Relaxed structures from a DFT study of Be on As's site in As2Se3 (P21/c)

They can include metastable forms and reference structures, such as a clean host or a free molecule. Learned potentials proposed many of the starting structures, and made any amorphous part.

A periodic cell (As23BeSe36, charge -1), relaxed in HSE06:
60
Lattice="0 9.9959 0 0.1042 0 12.0943 12.9675 0 0.0064" pbc="T T T"
As 12.346 6.733 0.134
As 3.725 6.715 0.157
As 8.084 6.719 0.155
Se 0.044 8.784 1.158
Se 4.385 8.757 1.187
Se 8.7 8.777 1.179
Se 6.297 1.96 1.45
Se 1.938 1.944 1.499
Se 10.669 1.995 1.464
Se 2.176 5.926 1.845
Se 6.552 5.909 1.855
Se 10.843 5.93 1.86
As 1.587 8.032 2.839
As 5.951 8.005 2.852
As 10.263 8.033 2.852
As 0.605 2.993 3.214
As 4.894 2.954 3.175
As 9.252 2.974 3.175
Se 4.308 0.888 4.237
Se 8.622 0.891 4.192
Se 12.973 0.929 4.278
Se 0.228 7.023 4.577
Se 4.579 7.006 4.584
Se 8.894 7.021 4.581
Se 2.248 3.798 4.786
Se 6.458 3.758 4.823
Se 10.763 3.741 4.875
As 7.11 1.737 5.891
As 2.771 1.785 5.919
As 11.452 1.752 6.01
As 1.609 8.199 6.208
As 5.972 8.176 6.206
As 10.279 8.204 6.201
Se 6.627 6.132 7.237
Se 2.267 6.15 7.234
Se 10.918 6.157 7.234
Se 4.164 2.937 7.548
Se 8.515 2.904 7.495
Se 12.884 2.982 7.474
Se 0.1 9.017 7.908
Se 4.454 8.995 7.905
Se 8.75 9.009 7.899
As 3.835 6.896 8.894
As 8.191 6.901 8.902
As 12.455 6.918 8.922
As 2.742 1.933 9.255
As 7.194 1.893 9.258
Be 12.058 2.614 9.436
Se 2.179 4.01 10.304
Se 6.554 3.981 10.255
Se 10.857 4.185 10.254
Se 2.47 7.911 10.623
Se 6.795 7.888 10.626
Se 11.095 7.971 10.63
Se 8.847 1.177 10.832
Se 12.899 1.202 10.79
Se 4.333 1.142 10.89
As 5.017 3.157 11.941
As 9.435 3.219 11.912
As 0.622 3.108 11.982

A periodic cell (As23BeSe36, net moment 1 μB), relaxed in HSE06:
60
Lattice="0 9.9959 0 0.1042 0 12.0943 12.9675 0 0.0064" pbc="T T T"
As 3.741 6.744 0.141
As 8.102 6.785 0.12
As 12.384 6.786 0.12
Se 0.074 8.83 1.154
Se 4.397 8.784 1.175
Se 8.73 8.832 1.152
Se 1.833 1.982 1.509
Se 6.236 1.977 1.484
Se 10.636 2.017 1.551
Se 6.586 5.95 1.818
Se 2.186 5.95 1.822
Se 10.857 5.986 1.828
As 5.963 8.026 2.835
As 1.625 8.056 2.83
As 10.298 8.085 2.829
As 4.79 2.981 3.165
As 9.182 2.996 3.221
As 0.478 2.984 3.256
Se 8.477 0.894 4.132
Se 4.207 0.896 4.206
Se 12.886 0.895 4.317
Se 0.256 7.015 4.548
Se 8.935 7.017 4.544
Se 4.598 7.001 4.556
Se 2.109 3.781 4.849
Se 6.336 3.79 4.82
Se 10.67 3.697 4.982
As 6.968 1.729 5.829
As 2.739 1.769 5.934
As 11.214 1.58 5.963
As 1.654 8.177 6.174
As 5.983 8.176 6.177
As 10.342 8.156 6.166
Se 2.292 6.137 7.23
Se 6.665 6.157 7.234
Se 10.946 6.138 7.276
Se 8.415 2.921 7.383
Se 4.173 2.937 7.532
Se 12.42 2.635 7.772
Se 8.788 9.029 7.826
Se 0.147 9.03 7.867
Se 4.468 9.005 7.875
As 3.858 6.915 8.881
As 8.214 6.962 8.898
As 12.51 6.962 8.918
As 7.296 1.866 9.213
As 2.783 1.948 9.255
Be 11.224 2.443 9.648
Se 6.666 3.914 10.272
Se 2.18 4.027 10.298
Se 9.357 1.318 10.462
Se 10.859 4.392 10.507
Se 2.489 7.938 10.601
Se 6.813 7.967 10.604
Se 11.154 8.039 10.608
Se 12.838 1.299 10.688
Se 4.345 1.148 10.89
As 0.596 3.193 11.947
As 5.035 3.169 11.918
As 9.414 3.227 11.977

A periodic cell (As23BeSe36, charge +3), relaxed in DD-RSH-CAM with forces of up to 0.14 eV/Å left:
60
Lattice="0 9.9959 0 0.1042 0 12.0943 12.9675 0 0.0064" pbc="T T T"
As 3.697 6.828 0.075
As 8.042 6.821 0.118
As 12.457 7.034 0.08
Se 4.357 8.817 1.19
Se 8.658 8.822 1.243
Se 12.949 9.033 1.221
Se 1.984 2.127 1.486
Se 6.348 2.079 1.481
Se 10.744 2.23 1.46
Se 10.965 6.045 1.72
Se 2.003 6.053 1.657
Se 6.508 5.946 1.777
As 5.89 7.998 2.849
As 10.273 8.045 2.843
As 1.616 8.126 2.788
As 9.347 3.317 3.121
As 0.565 3.115 3.215
As 4.955 3.082 3.194
Se 12.846 0.954 4.063
Se 4.366 0.975 4.178
Se 8.989 1.107 4.185
Se 4.519 6.958 4.548
Se 0.255 7.101 4.508
Se 8.958 6.942 4.551
Se 6.597 3.818 4.821
Se 2.141 3.801 4.89
Se 10.846 3.891 4.907
As 11.067 1.58 5.525
As 2.864 1.768 5.896
As 7.202 1.794 5.867
As 5.939 8.15 6.13
As 10.309 8.179 6.142
As 1.694 8.277 6.083
Se 6.568 6.148 7.249
Se 11.094 6.247 7.279
Se 2.123 6.257 7.263
Se 4.297 2.939 7.491
Se 8.58 2.935 7.498
Se 0.137 9.284 7.684
Se 8.752 9.03 7.799
Se 4.433 9.056 7.798
As 3.799 7.003 8.847
As 12.63 7.252 8.824
As 8.133 6.965 8.869
Se 11.768 2.041 9.082
As 2.953 1.912 9.219
As 7.242 1.858 9.191
Se 10.905 3.977 10.065
Se 2.218 3.987 10.213
Se 6.725 3.953 10.21
Be 10.874 0.444 10.464
Se 11.009 8.212 10.49
Se 6.776 8.003 10.586
Se 2.505 8.107 10.566
Se 13.04 1.128 10.903
Se 4.476 1.183 10.909
Se 8.831 1.152 11.018
As 5.129 3.245 11.901
As 9.429 3.295 11.882
As 0.727 3.27 11.954

A periodic cell (As23BeSe36, charge +2, net moment 1 μB), relaxed in DD-RSH-CAM:
60
Lattice="0 9.9959 0 0.1042 0 12.0943 12.9675 0 0.0064" pbc="T T T"
As 0.759 3.616 0.081
As 3.885 6.846 0.135
As 12.546 6.821 0.133
As 8.212 6.707 0.17
Se 0.141 8.903 1.116
Se 8.878 8.765 1.155
Se 4.585 8.866 1.18
Se 10.398 2.019 1.523
Se 1.953 2.106 1.534
Se 6.207 2.096 1.525
Se 2.353 6.084 1.848
Se 6.653 5.943 1.862
Se 11.079 5.956 1.859
As 10.457 8.045 2.828
As 1.727 8.198 2.79
As 6.109 8.054 2.853
As 4.813 3.139 3.229
As 8.949 3.063 3.202
As 0.516 3.02 3.289
Se 8.214 0.914 4.007
Se 0.038 0.847 4.165
Se 4.306 1.031 4.297
Se 0.401 7.119 4.532
Se 9.098 7 4.558
Se 4.688 7.091 4.569
Se 10.562 3.528 4.947
Se 2.054 3.849 4.939
Se 6.364 3.87 4.917
As 11.049 1.272 5.519
As 6.845 1.706 5.792
As 2.747 1.839 5.991
As 10.498 8.063 6.218
As 6.101 8.233 6.192
As 1.788 8.267 6.161
Se 2.444 6.241 7.218
Se 6.702 6.184 7.235
Se 11.186 6.034 7.255
Se 4.129 3.04 7.609
Se 8.342 3.006 7.557
Se 11.937 1.781 7.675
Se 8.951 8.924 7.873
Se 0.276 9.017 7.95
Se 4.613 9.11 7.888
Be 10.062 2.18 8.787
As 8.29 6.861 8.903
As 12.646 6.903 8.944
As 4.002 7.023 8.891
As 6.909 1.961 9.228
As 2.747 2.109 9.364
Se 11.023 3.68 10.327
Se 6.493 4.044 10.28
Se 2.315 4.247 10.359
Se 8.898 1.102 10.474
Se 6.948 7.887 10.63
Se 11.203 7.903 10.603
Se 2.615 8.031 10.604
Se 4.29 1.255 10.989
Se 12.528 1.992 10.958
As 9.202 3.046 11.918
As 4.94 3.31 12.006

A periodic cell (As23BeSe36, charge +1), relaxed in DD-RSH-CAM:
60
Lattice="0 9.9959 0 0.1042 0 12.0943 12.9675 0 0.0064" pbc="T T T"
As 0.777 3.628 0.12
As 8.218 6.717 0.146
As 3.898 6.839 0.123
As 12.555 6.806 0.138
Se 8.886 8.77 1.138
Se 0.151 8.894 1.116
Se 4.598 8.86 1.168
Se 6.182 2.048 1.545
Se 10.41 1.99 1.541
Se 1.936 2.068 1.549
Se 6.666 5.929 1.837
Se 11.062 5.942 1.844
Se 2.39 6.067 1.848
As 6.133 8.04 2.832
As 10.436 8.025 2.834
As 1.724 8.169 2.797
As 4.785 3.098 3.242
As 8.948 3.056 3.183
As 0.502 2.991 3.307
Se 8.225 0.912 4.032
Se 12.957 0.855 4.237
Se 4.289 0.998 4.324
Se 9.072 6.96 4.538
Se 0.423 7.07 4.526
Se 4.713 7.078 4.548
Se 10.549 3.6 4.877
Se 2.062 3.829 4.935
Se 6.34 3.856 4.915
As 11.068 1.419 5.675
As 6.863 1.708 5.803
As 2.706 1.809 5.998
As 10.507 8.045 6.184
As 1.774 8.227 6.2
As 6.118 8.225 6.177
Se 11.142 6.004 7.233
Se 2.503 6.191 7.202
Se 6.727 6.181 7.222
Se 4.104 2.992 7.621
Se 8.34 3.04 7.561
Se 12.018 2.166 7.703
Se 8.97 8.934 7.849
Se 0.218 8.933 7.903
Se 4.626 9.084 7.878
Be 10.16 2.35 8.775
As 12.686 6.822 8.9
As 8.313 6.881 8.887
As 4.02 6.997 8.886
As 6.964 1.954 9.239
As 2.715 2.098 9.384
Se 6.495 4.023 10.304
Se 8.979 1.14 10.445
Se 11.006 3.786 10.428
Se 2.334 4.241 10.387
Se 6.961 7.903 10.611
Se 11.253 7.86 10.57
Se 2.616 8.012 10.588
Se 4.274 1.231 10.989
Se 12.516 2.064 10.963
As 9.197 3.029 11.961
As 4.937 3.272 12.019

A periodic cell (As23BeSe36, net moment 1 μB), relaxed in DD-RSH-CAM with forces of up to 0.12 eV/Å left:
60
Lattice="0 9.9959 0 0.1042 0 12.0943 12.9675 0 0.0064" pbc="T T T"
As 3.726 6.748 0.148
As 8.092 6.789 0.128
As 12.374 6.805 0.121
Se 4.383 8.786 1.183
Se 8.714 8.84 1.151
Se 0.046 8.853 1.159
Se 1.853 1.975 1.507
Se 6.246 1.973 1.486
Se 10.655 2.014 1.539
Se 2.168 5.97 1.83
Se 6.575 5.951 1.824
Se 10.852 5.992 1.827
As 5.951 8.027 2.84
As 1.596 8.072 2.831
As 10.279 8.088 2.827
As 0.5 2.986 3.248
As 4.796 2.988 3.153
As 9.195 3.001 3.199
Se 8.493 0.907 4.124
Se 4.224 0.91 4.211
Se 12.894 0.907 4.316
Se 8.925 7.023 4.545
Se 0.234 7.034 4.553
Se 4.583 7.003 4.559
Se 2.125 3.792 4.84
Se 6.35 3.786 4.805
Se 10.674 3.703 4.966
As 6.986 1.736 5.826
As 2.75 1.784 5.933
As 11.226 1.596 5.956
As 1.632 8.188 6.182
As 5.966 8.174 6.185
As 10.323 8.162 6.172
Se 2.258 6.147 7.238
Se 6.646 6.153 7.239
Se 10.938 6.143 7.275
Se 8.438 2.923 7.373
Se 4.185 2.95 7.526
Se 12.447 2.651 7.755
Se 8.773 9.033 7.835
Se 0.122 9.044 7.87
Se 4.447 9 7.879
As 3.829 6.914 8.887
As 8.198 6.96 8.898
As 12.487 6.976 8.924
As 7.343 1.871 9.216
As 2.806 1.954 9.253
Be 11.272 2.456 9.632
Se 6.696 3.92 10.265
Se 2.197 4.025 10.307
Se 9.401 1.314 10.453
Se 10.915 4.398 10.518
Se 2.477 7.947 10.611
Se 6.8 7.96 10.607
Se 11.134 8.059 10.615
Se 12.866 1.292 10.681
Se 4.368 1.144 10.882
As 0.61 3.183 11.949
As 5.067 3.162 11.905
As 9.445 3.224 11.961

A periodic cell (As23BeSe36, charge -1), relaxed in DD-RSH-CAM:
60
Lattice="0 9.9959 0 0.1042 0 12.0943 12.9675 0 0.0064" pbc="T T T"
As 12.347 6.735 0.135
As 3.725 6.717 0.158
As 8.084 6.721 0.155
Se 0.043 8.785 1.159
Se 4.384 8.758 1.188
Se 8.699 8.778 1.18
Se 6.296 1.959 1.45
Se 1.937 1.941 1.499
Se 10.667 1.993 1.463
Se 2.176 5.929 1.845
Se 6.552 5.911 1.855
Se 10.843 5.932 1.86
As 1.586 8.033 2.84
As 5.949 8.006 2.853
As 10.261 8.034 2.853
As 0.606 2.993 3.213
As 4.895 2.954 3.174
As 9.254 2.975 3.174
Se 4.308 0.89 4.237
Se 8.621 0.892 4.192
Se 12.973 0.93 4.278
Se 0.229 7.022 4.578
Se 4.58 7.004 4.585
Se 8.896 7.02 4.582
Se 2.248 3.799 4.785
Se 6.458 3.759 4.821
Se 10.763 3.742 4.874
As 7.11 1.739 5.889
As 2.771 1.787 5.918
As 11.453 1.754 6.009
As 1.609 8.197 6.209
As 5.972 8.174 6.207
As 10.279 8.203 6.202
Se 2.267 6.149 7.235
Se 6.627 6.13 7.238
Se 10.918 6.155 7.235
Se 4.163 2.939 7.547
Se 8.514 2.906 7.494
Se 12.883 2.983 7.472
Se 0.099 9.015 7.908
Se 4.454 8.993 7.905
Se 8.749 9.007 7.899
As 3.834 6.895 8.894
As 8.189 6.9 8.903
As 12.453 6.918 8.922
As 2.744 1.932 9.254
As 7.196 1.893 9.256
Be 12.058 2.613 9.435
Se 2.179 4.008 10.304
Se 6.554 3.979 10.254
Se 10.858 4.185 10.256
Se 2.471 7.912 10.623
Se 6.796 7.889 10.627
Se 11.096 7.972 10.63
Se 8.846 1.176 10.832
Se 12.9 1.201 10.789
Se 4.333 1.141 10.889
As 5.018 3.155 11.94
As 9.434 3.217 11.911
As 0.623 3.105 11.982

A periodic cell (As23BeSe36, net moment 1 μB), relaxed in DD-RSH-CAM:
60
Lattice="0 9.9959 0 0.1042 0 12.0943 12.9675 0 0.0064" pbc="T T T"
As 3.741 6.747 0.142
As 8.102 6.787 0.121
As 12.384 6.787 0.12
Se 0.073 8.829 1.156
Se 4.396 8.785 1.176
Se 8.73 8.832 1.153
Se 1.832 1.979 1.51
Se 6.234 1.975 1.485
Se 10.635 2.016 1.55
Se 2.186 5.952 1.822
Se 6.587 5.952 1.819
Se 10.857 5.988 1.828
As 5.962 8.026 2.836
As 1.625 8.056 2.831
As 10.297 8.086 2.83
As 4.79 2.981 3.164
As 9.182 2.996 3.219
As 0.479 2.984 3.255
Se 8.476 0.896 4.131
Se 4.207 0.898 4.206
Se 12.886 0.897 4.317
Se 0.257 7.014 4.549
Se 8.937 7.016 4.544
Se 4.599 7 4.557
Se 2.11 3.782 4.847
Se 6.336 3.791 4.819
Se 10.668 3.699 4.98
As 6.967 1.731 5.828
As 2.739 1.771 5.933
As 11.214 1.583 5.96
As 1.654 8.175 6.175
As 5.982 8.174 6.178
As 10.343 8.155 6.166
Se 2.292 6.136 7.231
Se 6.665 6.156 7.235
Se 10.945 6.137 7.277
Se 8.414 2.921 7.381
Se 4.171 2.939 7.531
Se 12.419 2.636 7.769
Se 8.788 9.027 7.826
Se 0.148 9.029 7.867
Se 4.469 9.003 7.875
As 3.856 6.915 8.881
As 8.212 6.962 8.899
As 12.509 6.962 8.918
As 7.298 1.865 9.211
As 2.784 1.947 9.255
Be 11.227 2.441 9.647
Se 6.667 3.911 10.272
Se 2.18 4.025 10.299
Se 9.357 1.318 10.462
Se 10.861 4.391 10.507
Se 2.491 7.94 10.601
Se 6.814 7.968 10.604
Se 11.155 8.04 10.608
Se 12.838 1.298 10.692
Se 4.345 1.146 10.889
As 0.596 3.191 11.947
As 5.036 3.166 11.918
As 9.415 3.226 11.975
